First-principles data

1. tetragonal ordered Mg0.5Zn0.5O in P-4m2, #115, at 12 GPa: HSE06@PBE calculated smallest direct gap 4.072 eV [lab value: Mg0.5Zn0.5O (alloy, P63mc): band gap = 4.5 eV (film)]
2. monoclinic ordered Sn0.5Si0.5O2 in C2, #5, uniaxial [001] strain of -3%: GLLB-SC calculated smallest direct gap 5.900 eV